{"formula": "Mo₂SSe₂Te", "sg": "P2₁/m", "xc": "PBE+D3(BJ)", "hole effective mass (harmonic mean over directions) [m0]": 1.139}
{"formula": "PtNi2", "sg": "P21/m", "case": "no spin", "xc": "r²SCAN", "atomic volume [Å³/atom]": 12.2}
{"formula": "zinc chloride", "case": "two-dimensional crystal, biaxial in-plane strain ε = +1%", "xc": "r2SCAN+D3(BJ)", "conduction band minimum below the vacuum level [eV]": 2.86}
{"formula": "HfSeS", "sg": "P3̄m1", "xc": "PBE+D3(BJ)", "remark": "without LO-TO splitting", "highest-frequency Γ mode without LO–TO splitting [1/cm]": 320}
{"formula": "Al₂NP", "sg": "R3m", "case": "Pm site ordering, fraction of unlike pairs = 50%", "xc": "r²SCAN", "atomic volume [Å³/atom]": 15.0}
{"formula": "Li₃FeAs₂O₈", "sg": "C2/c", "xc": "PBE+U", "enthalpy of formation [eV per atom]": -2.01}
{"formula": "Ga₇AlP₈", "sg": "P3m1", "case": "-3% biaxial strain parallel to (0001)", "xc": "PET-MAD-S 1.6+D3(BJ) (machine-learned potential)", "atomic volume [Å³/atom]": 19.0}
{"formula": "Ta₃NbC₄", "sg": "C2/m", "case": "+3% biaxial (001) strain at constant perpendicular cell length", "xc": "DFT-LDA", "density of electronic states g(E) within roughly 0.2 eV on either side of the Fermi level [states/eV per atom]": 0.348, "E(ε) − E(0) [meV atom⁻¹]": 49.45, "⟨σ∥⟩ (tension positive) [GPa]": 22.63}
{"formula": "Al₃InN₄", "sg": "Cm", "case": "-0.75% axial strain in the [010] direction", "xc": "HSE06@PBE", "calculated band gap Eg [eV]": 3.46}
{"formula": "NaSbO3", "sg": "R3c", "xc": "MACE-MPA-0+D3(BJ) (machine-learned potential)", "remark": "without LO-TO splitting", "highest-frequency Γ mode without LO–TO splitting [1/cm]": 804}
{"formula": "Ba₂CoMoO₆", "sg": "Fm3̄m", "case": "at 5 GPa", "xc": "r²SCAN", "magnetic moment [μB per atom]": 0.30}
{"formula": "ZrFe₂C", "sg": "Fm3̄m", "xc": "GGA-PBE", "remark": "doubtful", "density of electronic states g(E) within roughly 0.2 eV on either side of the Fermi level [states/eV per atom]": 0.095}
{"formula": "Ba₂ZrPbO₆", "sg": "Pmmm", "case": "in the Ba₂ZrTiO₆ lattice", "xc": "GGA-PBE", "electron effective mass m* [m0]": 0.24}
{"formula": "Ga3AsSb2", "sg": "Imm2", "xc": "PET-OMAD-S (machine-learned potential)", "lowest q = 0 optical phonon frequency ν_opt (minus sign if imaginary) [1/cm]": 56.22}
{"formula": "Mo₃WS₈", "case": "two-dimensional crystal", "xc": "HSE06@PBE", "calculated band gap Eg [eV]": 2.19}
{"formula": "HfPtSi", "sg": "F4̄3m", "case": "+1% axial strain in the [001] direction", "xc": "PET-OMAD-S+D3(BJ) (machine-learned potential)", "atomic volume [Å³/atom]": 17.9, "expt.": "unstrained HfPtSi (Pnma): volume = 15.91 Å³/atom (diffraction)"}
{"formula": "BaSrHfSnO₆", "sg": "P4₂/m", "xc": "r²SCAN", "enthalpy of formation [eV per atom]": -3.13}
{"formula": "BaPbHf2O6", "sg": "Pmm2", "xc": "PBE0@PBE", "calculated band gap Eg [eV]": 5.69}
{"formula": "Na3GdCl6", "sg": "R-3", "xc": "PBE+U", "largest on-site spin moment [μB]": 6.850}
{"formula": "D023 zirconium trialuminide", "case": "-1% biaxial strain parallel to (001)", "xc": "GGA-PBEsol", "calculated band gap Eg [eV]": 0.00, "expt.": "unstrained ZrAl3 (tetragonal, I4/mmm): band gap = 0 eV (a metal, no gap)"}
{"formula": "Ge₃Si₃N₈", "sg": "Pm", "case": "-2.25% axial strain in the [010] direction", "xc": "WC", "calculated min. direct gap [eV]": 3.359}
{"formula": "ε-iron monosilicide", "xc": "PBE0", "calculated band gap Eg [eV]": 2.27, "expt.": "band gap = 0.06 eV (ε, B20)"}
{"formula": "MoW₃Te₈", "sg": "Pm", "xc": "PBE+D3(BJ)", "atomic volume [Å³/atom]": 24.6}
{"formula": "PbIrPAs", "sg": "P3m1", "case": "+1% biaxial strain parallel to (0001)", "xc": "GGA-PBEsol", "density of electronic states g(E) within roughly 0.2 eV on either side of the Fermi level [states/eV per atom]": 0.461, "mean Fermi velocity ⟨vF⟩ [10⁵ m/s]": 6.027, "E(ε) − E(0) [meV atom⁻¹]": 2.195, "⟨σ∥⟩ (tension positive) [GPa]": 1.464}